{"formula": "CrSi2-type TaGe2(0001)", "case": "11.2-Å-thick slab", "xc": "MS2", "calculated band-gap energy [eV]": 0.00, "measured": "bulk TaGe2 (C40, P6222): band gap 0 eV (a metal, no gap)"}
{"formula": "ZrSn2S3Se3", "sg": "Cm", "case": "sheet, 1 layer", "xc": "PBE0@PBE", "calculated band-gap energy [eV]": 1.91}
{"formula": "VW2CN2", "sg": "Amm2", "xc": "GGA-PBEsol", "calculated band-gap energy [eV]": 0.00}
{"formula": "zinc-blende CuCl(110)", "sg": "F-43m", "case": "17.3-Å-thick slab", "xc": "GGA-PBE", "remark": "doubtful: the cells may differ in a second way, such as a distortion that only some of them made, so their differences needn't come from the stated change", "calculated band-gap energy [eV]": 1.55, "measured": "bulk CuCl (F-43m): band gap 3.4 eV"}
{"formula": "YInAlGaO6", "sg": "R3", "xc": "GGA-PBE", "calculated band-gap energy [eV]": 3.06}
{"formula": "wurtzite ZnO", "sg": "P63mc", "case": "(10-10) surface, 11.2 Å film", "xc": "GGA-PBEsol", "calculated band-gap energy [eV]": 0.86, "measured": "bulk ZnO (P63mc): band gap 3.2 eV (bulk)"}
{"formula": "beta-PtI2(001)", "sg": "P21/c", "case": "10.2-Å-thick slab", "xc": "GGA-PBEsol", "calculated band-gap energy [eV]": 0.56}
{"formula": "BiAsN2F2", "sg": "C2/c", "case": "2D sheet, 2L", "xc": "HSE06@PBE", "calculated band-gap energy [eV]": 3.27}
{"formula": "chalcopyrite AgGaTe2(110)", "case": "8.9-Å-thick slab", "xc": "HSE", "calculated band-gap energy [eV]": 1.99, "measured": "bulk AgGaTe2 (I-42d): band gap 1.15 eV"}
{"formula": "PdNi3", "case": "thin film exposing the (110) face, ~8 Å slab cut parallel to {111} of the cubic parent structure, with In occupying the outermost Pd sites", "xc": "r²SCAN", "calculated band-gap energy [eV]": 0.00}
{"formula": "BiSbSe3", "sg": "R3m", "case": "sheet, 2 layers", "xc": "LDA (VWN)", "calculated band-gap energy [eV]": 0.30}
{"formula": "chalcopyrite CuInS2(110)", "case": "3.9-Å-thick slab", "xc": "GGA-PBEsol", "calculated band-gap energy [eV]": 1.32, "measured": "bulk CuInS2 (I-42d): band gap 1.55 eV (bulk)"}
{"formula": "TiBr2Cl2", "sg": "C2", "xc": "HSE", "calculated band-gap energy [eV]": 2.89}
{"formula": "YScAlN3", "sg": "P3m1", "xc": "HSE", "calculated band-gap energy [eV]": 1.26}
{"formula": "Ta2TiVO8", "sg": "Cm", "xc": "HSE", "calculated band-gap energy [eV]": 0.00}
{"formula": "LaNi2Si2", "case": "(100) film, about 8 Å thick (on the ordered crystal's own axes), with Ca for the outermost La", "xc": "GGA-PBEsol", "calculated band-gap energy [eV]": 0.00}
{"formula": "Lu2HgS4", "sg": "Fd-3m", "xc": "mBJ", "calculated band-gap energy [eV]": 1.55}
{"formula": "C", "sg": "Fd-3m", "xc": "r²SCAN", "calculated band-gap energy [eV]": 4.35, "measured": "band gap 5.48 eV (diamond, CVD)"}
{"formula": "R8 Si", "sg": "R-3", "xc": "HSE", "calculated band-gap energy [eV]": 0.25, "measured": "Si (Fd-3m): band gap 1.11 eV (300 K)"}
{"formula": "Cs2SeBr6(111)", "sg": "Fm-3m", "case": "6.2-Å-thick slab", "xc": "r²SCAN", "calculated band-gap energy [eV]": 2.46}
{"formula": "wurtzite Si0.5Ge0.5(10-10)", "case": "13.6 Å slab, dangling bonds saturated with H", "xc": "HSE06@PBE", "calculated band-gap energy [eV]": 1.34, "measured": "Si0.5Ge0.5 (alloy, amorphous): optical gap 1.43 eV (film, hydrogenated a-Si,Ge:H, about 50 at.% Ge, magnetron sputtered, Tauc plot)"}
{"formula": "3C-SiC", "sg": "F-43m", "case": "(110) surface, 10.8 Å film, hydrogen-capped", "xc": "HSE06@PBE", "calculated band-gap energy [eV]": 2.75, "measured": "bulk SiC (3C, F-43m): band gap 2.23 eV"}
{"formula": "ordered In0.5Ga0.5P(100)", "sg": "Pmn21", "case": "6.1-Å-thick slab", "xc": "HSE06@PBE", "calculated band-gap energy [eV]": 1.82, "measured": "In0.5Ga0.5P (phase not stated): band gap 1.83 eV (p-type)"}
{"formula": "Ba4Hf3ZrS12", "sg": "P-1", "xc": "HSE06@PBE", "calculated band-gap energy [eV]": 2.14}
{"formula": "ferroelectric orthorhombic HfO2", "xc": "revTPSS", "calculated band-gap energy [eV]": 4.46, "measured": "HfO2 (monoclinic, P21/c): band gap 6.0 eV (approximate)"}
{"formula": "NbW(001)", "sg": "P21/m", "case": "21.2-Å-thick slab", "xc": "LDA", "calculated band-gap energy [eV]": 0.00}
{"formula": "Pb3Si2C(100)", "sg": "I-4m2", "case": "4.1-Å-thick slab", "xc": "LDA", "calculated band-gap energy [eV]": 0.00}
{"formula": "TlGaTe2", "sg": "I4/mcm", "xc": "r²SCAN", "calculated band-gap energy [eV]": 0.89, "measured": "band gap 0.84 eV (thermal gap from electrical transport)"}
{"formula": "Sr2SnPbO6", "sg": "Fm-3m", "xc": "GGA-PBEsol", "calculated band-gap energy [eV]": 0.00}
{"formula": "HfPtS2Se2(110)", "sg": "Imm2", "case": "10.6-Å-thick slab", "xc": "HSE06+D3(BJ)-ATM", "calculated band-gap energy [eV]": 0.87}
{"formula": "Al3P2As(010)", "sg": "Imm2", "case": "5.9-Å-thick slab", "xc": "PBE0@PBE", "calculated band-gap energy [eV]": 1.45}
{"formula": "ordered Zr0.5Ti0.5O2", "sg": "Pmn21", "xc": "HSE06+D3(BJ)", "calculated band-gap energy [eV]": 4.99, "measured": "Zr0.5Ti0.5O2 (alloy, Pbcn): band gap 3.65 eV (diffuse reflectance at room temperature)"}